Crystal, Symmetry, System, lab value, Theory, Volume [Å³ per atom]
Se, C2/m, at 6 GPa, "Se (P21/c) at ambient pressure: volume 29.81 Å³/atom (299 K, diffraction)", DFT-LDA, 21